Ga2AlInO6 (R3) by PET-MAD-S 1.6 (machine-learned potential) -> V/N 10.0 Å³/atom
K₂MnS₂ (Ibam) by DFT (PBEsol) -> V/N 26.2 Å³/atom [experiment: volume = 27.06 Å³/atom (diffraction)]